Calculated properties

LiK2Sb (space group R3m, rhombohedral) by PET-OMat-S (machine-learned potential) (remark: without LO-TO splitting) => maximum zone-center phonon frequency (no LO-TO splitting) 246 cm-1
Hg2Mg2S3Se (space group R3m, rhombohedral), at the lattice parameters of Mg2Cd2S3Se by r2SCAN (remark: without LO-TO splitting) => maximum zone-center phonon frequency (no LO-TO splitting) 367 cm-1
Ti2CoAl3 (space group R-3m) by HSE06 (remark: without LO-TO splitting) => maximum zone-center phonon frequency (no LO-TO splitting) 545 cm-1
Ga4NAs3 (space group Pmm2, orthorhombic) by r2SCAN (remark: without LO-TO splitting) => maximum zone-center phonon frequency (no LO-TO splitting) 545 cm-1
SnCuS3 (space group R-3, rhombohedral), -2.25% strain along [0001], no Poisson relaxation by r2SCAN+D3(BJ) (remark: without LO-TO splitting) => maximum zone-center phonon frequency (no LO-TO splitting) 354 cm-1
TaTlBa2O6 (space group Fm-3m, cubic) by SevenNet-l3i5 (machine-learned potential) (remark: without LO-TO splitting) => maximum zone-center phonon frequency (no LO-TO splitting) 756 cm-1
PtMo2Nb (space group P4_2/mmc, tetragonal) by PBEsol (remark: without LO-TO splitting) => maximum zone-center phonon frequency (no LO-TO splitting) 323 cm-1
NbTiSi2As2 (space group P4mm, tetragonal) by HSE06 (remark: without LO-TO splitting) => maximum zone-center phonon frequency (no LO-TO splitting) 427 cm-1
beta-cristobalite silica (space group I-42d, tetragonal), biaxially strained by +3% in the (110) plane by r2SCAN (remark: without LO-TO splitting) => maximum zone-center phonon frequency (no LO-TO splitting) 1144 cm-1; vs experiment: unstrained SiO2 (P42/mnm): highest zone-centre phonon = 966.2 cm⁻¹ (Raman)
BiScS2 (space group P1, triclinic) by r2SCAN (remark: without LO-TO splitting) => maximum zone-center phonon frequency (no LO-TO splitting) 333 cm-1
hexagonal cadmium selenide, biaxially strained by +0.5% in the (10-10) plane by PBEsol (remark: without LO-TO splitting) => maximum zone-center phonon frequency (no LO-TO splitting) 183 cm-1
Sn2Rh (space group I4/mcm, tetragonal) by r2SCAN (remark: without LO-TO splitting) => maximum zone-center phonon frequency (no LO-TO splitting) 228 cm-1
NiCo3V2 (space group Cmmm, orthorhombic), at p = 2.5 GPa by PET-OMat-S (machine-learned potential) (remark: without LO-TO splitting) => maximum zone-center phonon frequency (no LO-TO splitting) 311 cm-1
BiLaLi2Te4 (space group P2/m, monoclinic) by r2SCAN (remark: without LO-TO splitting) => maximum zone-center phonon frequency (no LO-TO splitting) 196 cm-1
CsCl-type barium telluride, at p = 3 GPa by PBEsol (remark: without LO-TO splitting) => maximum zone-center phonon frequency (no LO-TO splitting) 89 cm-1
WMnNiAl (space group F-43m), +3% shear strain between [001] and [110] by PET-OMat-S (machine-learned potential) (remark: without LO-TO splitting) => maximum zone-center phonon frequency (no LO-TO splitting) 336 cm-1
RuNb2 (space group I4/mcm, tetragonal) by HISS (remark: without LO-TO splitting) => maximum zone-center phonon frequency (no LO-TO splitting) 307 cm-1
Pb3SSeTe (space group P3m1, trigonal) by PBEsol (remark: without LO-TO splitting) => maximum zone-center phonon frequency (no LO-TO splitting) 218 cm-1
Rb2LiIrCl6 (space group I4/m) by PBEsol (remark: without LO-TO splitting) => maximum zone-center phonon frequency (no LO-TO splitting) 339 cm-1
titanium nitride (TiN) (space group P6_3/mmc, hexagonal) by PBEsol (remark: without LO-TO splitting) => maximum zone-center phonon frequency (no LO-TO splitting) 654 cm-1
Al4P3Sb (space group Amm2, orthorhombic), -2.4% axial strain in the [100] direction by PBEsol (remark: without LO-TO splitting) => maximum zone-center phonon frequency (no LO-TO splitting) 432 cm-1
Zr2VAl3 (space group R-3m), +2.4% uniaxial strain along [0001] by HSE06 (remark: without LO-TO splitting) => maximum zone-center phonon frequency (no LO-TO splitting) 456 cm-1
VRb2I3F (space group Immm, orthorhombic), at the lattice parameters of K2VI3F by PET-OMat-S (machine-learned potential) (remark: without LO-TO splitting) => maximum zone-center phonon frequency (no LO-TO splitting) 350 cm-1
SnMn3 (space group Pm-3m, cubic) by PBEsol (remark: not the ground state; without LO-TO splitting) => maximum zone-center phonon frequency (no LO-TO splitting) 280 cm-1